Simulation summary

According to LDA, an isolated sheet of GeO (space group Pmn2_1, no. 31) (1 layer) (remark: doubtful: it includes the strain energy of another functional's geometry) has a formation energy from the elements of -1.30 eV/atom.
At the HSE06 level, Rh2CaSi2 (space group I4/mmm, no. 139) (remark: doubtful: it includes the strain energy of another functional's geometry) shows a formation energy from the elements of -1.13 eV/atom.
At the PET-OMat-S (machine-learned potential) level, Mo2V9 (space group C2/m, no. 12) shows a formation energy from the elements of -0.05 eV/atom.
At the r2SCAN level, Sn3TeO4Br2 (space group Amm2) shows a formation energy from the elements of -1.15 eV/atom.
According to PBEsol, WO2 (space group Pbcn, no. 60) has a formation energy from the elements of -1.99 eV/atom. Measurements on WO2 (P21/c) find a formation enthalpy of -589.6 kJ/mol (298 K, Kubaschewski thermochemical tables).
At the r2SCAN level, PdCoLaP2 (space group P4/nmm, no. 129) shows a formation energy from the elements of -1.08 eV/atom.
According to r2SCAN, Al5NiRh2Ru2 (space group P4mm, no. 99) has a formation energy from the elements of -0.92 eV/atom.
According to rVV10, NbTa5C3Se6 (space group Cm, no. 8) has a formation energy from the elements of -0.74 eV/atom.
At the MACE-MPA-0 (machine-learned potential) level, In3Ag8 (space group C2/m, no. 12) shows a formation energy from the elements of -0.06 eV/atom.
According to r2SCAN, YLa3Si4 (space group Amm2, no. 38) has a formation energy from the elements of -0.82 eV/atom.
According to HSE06, In8AgCu3Au2 (space group P1, no. 1) (remark: doubtful: it includes the strain energy of another functional's geometry) has a formation energy from the elements of -0.11 eV/atom.
At the OFR2 level, Mo2ZrN3 (space group P6_3/mcm, no. 193) (remark: doubtful: it includes the strain energy of another functional's geometry) shows a formation energy from the elements of -0.94 eV/atom.
According to PBEsol, Al6RhIrNb4 (space group P-3m1, no. 164) has a formation energy from the elements of -0.61 eV/atom.
At the r2SCAN level, Sr3Au2SnPb3 (space group Cm) shows a formation energy from the elements of -0.63 eV/atom.
According to PBEsol, MgCd4SeTe4 (space group Cm) has a formation energy from the elements of -0.50 eV/atom.
According to LDA, an isolated sheet of SnNbS2Se2 (space group C2/m, no. 12) (1 layer) (remark: doubtful: it includes the strain energy of another functional's geometry) has a formation energy from the elements of -0.60 eV/atom.